DFT results

In7Sn2 (No. 162) | r2SCAN | reflectance (450 nm): 88 % | reflectance (550 nm): 88 % | reflectance (633 nm): 88 % | reflectance (650 nm): 88 %
C6H5N5 (No. 9) | r2SCAN+rVV10 | volume: 9.3 Å³/atom; vs observed: volume 9.66 Å³/atom (298 K, diffraction)
Sc4PtAu3 (Pmmm) | r2SCAN | elastic constant (C11): 164 GPa | elastic constant (C12): 103 GPa | elastic constant (C13): 105 GPa | elastic constant (C22): 187 GPa | elastic constant (C23): 79.6 GPa | elastic constant (C33): 187 GPa
Sc2ZrPd3 (No. 65) | r2SCAN | field gradient Vzz (Sc): 0.43 ×10²¹ V/m² | field gradient's asymmetry (Sc): 0.21 | quadrupole coupling size (Sc): 2.29 MHz | highest NQR line (Sc): 0.489 MHz | field gradient Vzz (Zr): -0.98 ×10²¹ V/m² | field gradient's asymmetry (Zr): 0.67
LaNbB4 (P6/mmm) | r2SCAN | electrons per atom (filled shells, La 5d): 2.2 | band centre from the Fermi level (filled shells, La 5d): -3.01 eV | electrons per atom (filled shells, La 4f): 0.3 | band centre from the Fermi level (filled shells, La 4f): -1.85 eV | electrons per atom (filled shells, Nb 4d): 3.9 | band centre from the Fermi level (filled shells, Nb 4d): -4.08 eV
CsNaOs2O8 (P-3m1) | r2SCAN | nearest neighbours (Os–O): 1.74 Å | nearest neighbours (Na–O): 2.35 Å | nearest neighbours (Cs–O): 3.16 Å
TmPt2B (P6222) | r2SCAN | interband ε2 (0.5 eV): 34 | interband ε2 (0.75 eV): 35 | interband ε2 (1 eV): 42 | interband ε2 (1.25 eV): 31 | interband ε2 (1.5 eV): 28 | interband ε2 (2 eV): 18
NaCuCdSe2 (No. 13) | r2SCAN shifted to the HSE06 gap | calculated onset above band gap: 0.69 eV | onset of direct absorption at 10 per μm: 3.39 eV | direct absorption at 589 nm: 0.00 per μm | efficiency of an ideal solar cell 0.5 μm thick by direct absorption: 2.9 %
LiTlDyCl5 (C2/c) | r2SCAN+rVV10 | mean electron effective mass: 1.70 m_e
ZrRhIr (No. 194) | r2SCAN | unscreened plasma energy of free electrons: 4.43 eV | least unscreened plasma energy over polarisations: 3.76 eV | lowest plasmon: 10.21 eV | sunlight absorbed by an opaque piece: 44 % | daylight through a 10 nm film: 16 % | width of hyperbolic range: 0.00 eV
NaTlCO3 (No. 12) | r2SCAN + spin-orbit coupling | valence spin splitting: 0.00 meV | valence spin splitting coefficient α: 0.00 eV Å | conduction spin splitting: 0.00 meV | conduction spin splitting coefficient α: 0.00 eV Å
C12H10Br2N2Zn (No. 2) | HSE06 | calculated least direct gap: 2.97 eV | calculated band gap with spin-orbit coupling: 2.84 eV